[HSE] ordered W0.25Mo0.75S0.25Se1.75 in P3m1, no. 156: computed widest gap in the density of states around EF = 1.031 eV, computed HOMO-LUMO gap = 1.031 eV
[HSE] chalcopyrite CuBSe2 in I-42d, no. 122, Ru_Cu defect, substituted fraction x = 1/8 (remark: doubtful): computed widest gap in the density of states around EF = 0.303 eV, cell spin magnetic moment = 1 Bohr magnetons, max. atomic spin moment ms = 0.692 Bohr magnetons
[HSE] Hf-Cr-Ru-Al compound HfCrRuAl in F-43m, no. 216, Mo_Cr defect, substituted fraction x = 1/8: computed widest gap in the density of states around EF = 0.261 eV, computed HOMO-LUMO gap = 0.261 eV, cell spin magnetic moment = 24 Bohr magnetons, max. atomic spin moment ms = 3.437 Bohr magnetons
[r²SCAN] AgNCO in R-3, no. 148, Ge_C defect, 8.33% Ge-doped: computed widest gap in the density of states around EF = 2.018 eV, computed HOMO-LUMO gap = 2.018 eV
[vdW-DF-cx] beta-arsenic telluride, Ag_As defect, substituted fraction x = 1/14: computed widest gap in the density of states around EF = 0.368 eV, computed HOMO-LUMO gap = 0.000 eV [experimental value: undoped As2Te3 (amorphous): optical gap = 0.83 eV (298 K, Tauc gap)]
[HSE] HfO2 in P42/nmc, V substituting for Hf, 25% V: computed widest gap in the density of states around EF = 2.663 eV, computed HOMO-LUMO gap = 2.663 eV, cell spin magnetic moment = 1 Bohr magnetons, max. atomic spin moment ms = 0.815 Bohr magnetons [experimental value: undoped HfO2 (phase not stated): band gap = 5.5 eV (bulk)]
[HSE] strontium orthovanadate (Sr3V2O8) in R-3m, no. 166, Pb_Sr defect (10-fold site), substituted fraction x = 1/6: computed widest gap in the density of states around EF = 4.999 eV, computed HOMO-LUMO gap = 4.999 eV [experimental value: undoped Sr3V2O8 (R-3m): optical gap = 3.75 eV (powder, diffuse reflectance edge)]
[HSE] ordered InP0.625As0.375 in P3m1, no. 156, neutral Va_As defect (site 2 of 3), 48-atom host supercell (remark: doubtful): computed widest gap in the density of states around EF = 0.293 eV, cell spin magnetic moment = 0.989 Bohr magnetons
[r2SCAN50] hexagonal tungsten disilicide: computed widest gap in the density of states around EF = 2.353 eV, computed HOMO-LUMO gap = 2.353 eV [experimental value: WSi2 (hexagonal, P6222): band gap = 0.4 eV (film, from temperature dependence of resistivity, resistivity versus temperature)]
[HSE] KSbP2O8 in R-3, no. 148: computed widest gap in the density of states around EF = 5.162 eV, computed HOMO-LUMO gap = 5.162 eV
[HSE] ordered InP0.5As0.5 in Cm, no. 8: computed widest gap in the density of states around EF = 0.834 eV, computed HOMO-LUMO gap = 0.834 eV
[r²SCAN] post-perovskite magnesium metagermanate in Cmcm, no. 63, In_Ge defect, 8.33% In-doped: computed widest gap in the density of states around EF = 3.403 eV, computed HOMO-LUMO gap = 0.000 eV [experimental value: undoped MgGeO3 (Pbca): optical gap = 5.68 eV (polycrystal, 295 K, diffuse reflectance)]
[GW (G0W0@r2SCAN)] ordered Rb0.5Li0.5Cl in Cmcm, no. 63, neutral Cl_Li defect, 48-atom host supercell (remark: doubtful): computed widest gap in the density of states around EF = 5.437 eV
[r²SCAN] tantalum niobium vanadium oxide (Ta2NbVO10) in Amm2, no. 38, Ti_Ta defect (site 1 of 2), substituted fraction x = 1/4: computed widest gap in the density of states around EF = 2.091 eV, computed HOMO-LUMO gap = 0.000 eV
[HSE] monoclinic lanthanum niobate, Y_La defect, substituted fraction x = 1/4: computed widest gap in the density of states around EF = 5.265 eV, computed HOMO-LUMO gap = 5.265 eV [experimental value: undoped LaNbO4 (monoclinic fergusonite, C2/c): band gap = 4.35 eV (powder, UV-vis diffuse reflectance)]
[r2SCAN0] copper indium telluride (CuInTe2) in I-42d, no. 122, Cr_In defect, substituted fraction x = 1/8: computed widest gap in the density of states around EF = 0.519 eV, cell spin magnetic moment = 2.999 Bohr magnetons, max. atomic spin moment ms = 3.851 Bohr magnetons [experimental value: undoped CuInTe2 (chalcopyrite, I-42d): band gap = 0.95 eV (298 K)]
[HSE] ordered Ga0.25Al0.75P0.25As0.75 in Amm2, no. 38, neutral Ga_P defect, 64-atom host supercell (remark: doubtful): computed widest gap in the density of states around EF = 0.602 eV
[HSE] ordered LiIn0.5Al0.5Se2 in I-42m, no. 121, Pb_In defect, substituted fraction x = 1/4 (remark: doubtful): computed widest gap in the density of states around EF = 0.371 eV, cell spin magnetic moment = 0.500 Bohr magnetons, max. atomic spin moment ms = 0.067 Bohr magnetons
[r2SCAN+D3(BJ)-ATM] magnesium cadmium zinc oxide (MgCdZn4O6) in Pm, no. 6: computed widest gap in the density of states around EF = 1.103 eV, computed HOMO-LUMO gap = 1.103 eV
[PBEsol+D3(BJ)] ordered Mg0.5Cd0.5S0.5Se0.5 in Cm, no. 8: computed widest gap in the density of states around EF = 1.496 eV, computed HOMO-LUMO gap = 1.496 eV
[HSE] zinc indium titanium oxide (ZnIn2TiO6) in R3, no. 146, Se_O defect (3-fold site), substituted fraction x = 1/24: computed widest gap in the density of states around EF = 3.010 eV, computed HOMO-LUMO gap = 3.010 eV
[r2SCAN+rVV10] ordered Mg0.75Zn0.25O in C2/c, no. 15, Cu_Zn defect, substituted fraction x = 1/4: computed widest gap in the density of states around EF = 2.190 eV, computed HOMO-LUMO gap = 0.496 eV
[HSE] K2AsHF6 in P1, neutral F vacancy (site 4 of 6), 30-atom cell: computed widest gap in the density of states around EF = 3.190 eV, computed HOMO-LUMO gap = 2.250 eV, cell spin magnetic moment = 1 Bohr magnetons, max. atomic spin moment ms = 0.164 Bohr magnetons
[HSE] Zn7S6Te in P1, no. 1, P_S defect (site 5 of 6), substituted fraction x = 1/12 (remark: doubtful): computed widest gap in the density of states around EF = 2.141 eV
[HSE] In2Ga3Sb5 in I-4m2: computed widest gap in the density of states around EF = 0.419 eV, computed HOMO-LUMO gap = 0.419 eV [experimental value: Ga0.6In0.4Sb (alloy, F-43m): band gap = 0.4 eV (polycrystal, 300 K, electrical and optical)]
[HSE] lead tin sulfide (Pb3SnS4) in Pm, no. 6, Cu_Sn defect, substituted fraction x = 1/4: computed widest gap in the density of states around EF = 0.489 eV, computed HOMO-LUMO gap = 0.000 eV
[HSE] Cu2ZnSnS4 in I-4, Mo substituting for Sn, 1 in 5: computed widest gap in the density of states around EF = 1.472 eV, computed HOMO-LUMO gap = 1.472 eV, cell spin magnetic moment = 2 Bohr magnetons, max. atomic spin moment ms = 1.389 Bohr magnetons
[AM05] Hf3Sn2S3Se7 in P3m1, no. 156: computed widest gap in the density of states around EF = 0.562 eV, computed HOMO-LUMO gap = 0.562 eV
[HSE] vysotskite (PdS) in P42/m, Sb substituting for S, 1 in 16: computed widest gap in the density of states around EF = 0.480 eV, computed HOMO-LUMO gap = 0.000 eV [experimental value: PdS (P42/m): band gap = 1.6 eV (approximate, n-type)]
[DFT-LDA] ordered Hg0.25Zn0.75S in P-43m, no. 215, As_S defect, substituted fraction x = 1/16: computed widest gap in the density of states around EF = 0.796 eV, computed HOMO-LUMO gap = 0.000 eV
[HSE] W2MoS4Te2, neutral Te_S defect (site 4 of 4) in a sheet, 27-atom host supercell: computed widest gap in the density of states around EF = 1.959 eV, computed HOMO-LUMO gap = 1.959 eV
[r2SCAN+D3(BJ)-ATM] rubidium potassium copper arsenide (Rb2KCu3As2) in R-3m, no. 166, neutral Cu_As defect, 32-atom host supercell: computed widest gap in the density of states around EF = 0.896 eV, computed HOMO-LUMO gap = 0.896 eV